## Sr6SiGeO2 (Imm2)
r²SCAN results
formation enthalpy: -1.55 eV/atom

## SrZnO2 (R-3m), -2% biaxial strain in the (10-10) plane
r2SCAN+D4 results
calculated bandgap: 2.86 eV
experiment: SrZnO2 (Pnma): band gap = 3.95 eV (nanostructure, optical absorption edge)